Calculations on inverse spinel MgIn₂S₄ (Imma) with an optimally tuned hybrid with spin-orbit coupling yield a calculated band-gap energy of 2.51 eV.
With HSE06+D3, we obtain for SnSe (Pnma) a calculated band-gap energy of 0.20 eV. When it is measured, the band gap is 0.9 eV (Pnma, indirect).
Calculations on K₁₀NaLa₉H₂O₁₈ (C2/m) with r2SCAN meta-GGA yield a calculated band-gap energy of 3.10 eV.
Calculations on TaNiSi (F4̄3m) with r2SCAN meta-GGA yield a calculated band-gap energy of 0.00 eV.
Calculations on Cu₂V₂O₇ (C2) with r²SCAN+U+rVV10 yield a calculated band-gap energy of 1.98 eV. Experimentally, Cu2V2O7 (C2/c) has a band gap of 2.22 eV (powder, diffuse reflectance).
With optB86b-vdW, we obtain for Mo₃SClF₂₃ (P1) a calculated band-gap energy of 2.65 eV.
With DD-RSH-CAM with spin-orbit coupling, we obtain for CaHg₂Cd₃F₁₂ (Pmm2) a calculated band-gap energy of 7.13 eV.
With HSE06 hybrid DFT, we obtain for NaBa3SiS3 (I-43m) a calculated band-gap energy of 1.73 eV.
With DD-RSH-CAM with spin-orbit coupling, we obtain for La₂Pt₂O₅ (P4₂/m) a calculated band-gap energy of 3.69 eV.
With G0W0 with spin-orbit coupling, we obtain for Sr2La2SiTe2Se (R-3m) a calculated band-gap energy of 0.25 eV.
With r2SCAN meta-GGA, we obtain for VMo₂CrAl₆Si₂ (P1) a calculated band-gap energy of 0.00 eV.
With HSE06 hybrid DFT, we obtain for LiScO₂ (P6₃/mmc) a calculated band-gap energy of 5.34 eV.
With HSE06 hybrid DFT, we obtain for Ag₃Bi₄AuCr₁₆O₅₆ (I4) a calculated band-gap energy of 1.50 eV.
With HSE06 hybrid DFT, we obtain for Zn₂I₂BrCl (Cmc2₁) a calculated band-gap energy of 3.20 eV.
With rev-vdW-DF2, we obtain for PdGaF₇ (P1̄) a calculated band-gap energy of 1.02 eV.
With r²SCAN+rVV10, we obtain for Ba₆RuSn₂ (Fm3̄m) a calculated band-gap energy of 0.00 eV.
Calculations on TmCuO₂ (P2/c) with HSE06 hybrid DFT (remark: 4f levels left out) yield a calculated band-gap energy of 2.90 eV.
With r²SCAN+rVV10, we obtain for Ag₃AuSe₂ (I4₁32) a calculated band-gap energy of 0.45 eV. In experiments on it, the band gap is 0.9 eV (powder, diffuse reflectance).
Calculations on GeSiHCl (P3m1) with HSE06 hybrid DFT yield a calculated band-gap energy of 2.37 eV.
Calculations on Ge₃N₄ (I4̄3d) with HSE06 hybrid DFT yield a calculated band-gap energy of 3.35 eV.
Calculations on InO(NO₃) (P2₁/c) with HSE06 hybrid DFT yield a calculated band-gap energy of 4.06 eV.
With evGW0, we obtain for PtGe₂O₆ (P4₂/mnm) a calculated band-gap energy of 3.90 eV.
With HSE06 hybrid DFT, we obtain for Rb₂BiNbO₆ (Amm2) a calculated band-gap energy of 0.26 eV.
Calculations on CsRe₈Te₈Se₈Cl₃₁ (P1) with HSE06+D3 yield a calculated band-gap energy of 1.77 eV.
Calculations on CdClF (R3̄m) with HSE06+D3 yield a calculated band-gap energy of 4.64 eV.
Calculations on Hf2In (P63/mmc) with r2SCAN meta-GGA yield a calculated band-gap energy of 0.00 eV.
With r2SCAN meta-GGA, we obtain for PbMgTeO₆ (P3̄1c) a calculated band-gap energy of 0.70 eV.
Calculations on Hg₂Cd₃TeS₄ (I4̄m2) with QSGW yield a calculated band-gap energy of 1.07 eV.
Calculations on In₈AsP₇ (Pm) with HSE06 with spin-orbit coupling yield a calculated band-gap energy of 1.25 eV.
With HSE06 hybrid DFT, we obtain for CuAlSi₂As₄ (P4̄2m) a calculated band-gap energy of 0.65 eV.
Calculations on Ba₅(BO₃)₃Br (P6₃) with HSE06 hybrid DFT yield a calculated band-gap energy of 4.66 eV.
Calculations on CsCuWTe₄ (I4̄) with HSE06 hybrid DFT yield a calculated band-gap energy of 1.23 eV.